Calculated properties

CuMn3Hf4 (Pmmm, no. 47)
functional: DFT (r2SCAN)
field gradient Vzz (Cu): 0.68 ×10²¹ V/m²
field gradient's asymmetry (Cu): 0.01
quadrupole coupling size (Cu): 3.62 MHz
highest NQR line (Cu): 1.81 MHz

cubic palladium disulfide
functional: DFT (r2SCAN)
nearest neighbours (S–S): 2.02 Å
nearest neighbours (Pd–S): 2.52 Å

NaInGa2Br8 (P-3)
functional: r2SCAN+rVV10
electrons per atom (filled shells, Br 4p): 5.4
band centre from the valence band top (filled shells, Br 4p): -1.28 eV

Rb3SeF7 (P4/mbm, no. 127)
functional: DFT (r2SCAN)
field gradient Vzz (Se): -0.86 ×10²¹ V/m²
field gradient's asymmetry (Se): 0.60

Hf3Cr2Ga6 (Pmmn)
functional: DFT (r2SCAN)
largest spin moment within a sphere: 2.97 μB
mean spin splitting in the top 1 eV of filled states: 0.059 eV
mean spin splitting in the bottom 1 eV of empty states: 0.050 eV
largest spin polarisation of a current: 10 %
best other order less best altermagnet: 29 meV per magnetic atom

GaZnDy (P63/mmc, no. 194)
functional: DFT (r2SCAN)
electrons per atom (filled shells, Dy 5d): 2.3
band centre from the Fermi level (filled shells, Dy 5d): -2.24 eV
electrons per atom (filled shells, Zn 3d): 9.9
band centre from the Fermi level (filled shells, Zn 3d): -7.50 eV
electrons per atom (filled shells, Ga 4s): 1.3
band centre from the Fermi level (filled shells, Ga 4s): -6.66 eV

Na3PaPu2Se6 (C2/m)
functional: r2SCAN+rVV10
calculated band gap: 0.00 eV

Sn3Ag3Se8 (R-3m, no. 166)
functional: r2SCAN+rVV10
plasma frequency: 1.31 eV
rms Fermi velocity: 1.78 ×10⁵ m/s
resistivity times mean free path: 58.3 ×10⁻¹⁶ Ω m²
lowest plasma frequency: 1.28 eV
highest plasma frequency: 1.32 eV
resistivity times mean free path along best axis: 56.5 ×10⁻¹⁶ Ω m²

C7H7CoNO6 (C2/c)
functional: r2SCAN+rVV10
electron mass (at 14° from c): 3.0 m_e
electron mass (along b): 5.0 m_e
electron mass (at 14° from the normal to the bc plane): 5.1 m_e

HfTlS2Cl (P21/m, no. 11)
functional: r2SCAN+rVV10
field gradient Vzz (Cl): 7.05 ×10²¹ V/m²
field gradient's asymmetry (Cl): 0.16
quadrupole coupling size (Cl): 13.9 MHz
highest NQR line (Cl): 7.00 MHz

Al2MgSe4 (P-42m, no. 111)
functional: hybrid DFT (HSE06)
calculated band gap: 3.13 eV

CuHoAs2 (P4/nmm, no. 129)
functional: DFT (r2SCAN)
volume: 18.4 Å³/atom
measured: volume 18.34 Å³/atom (diffraction)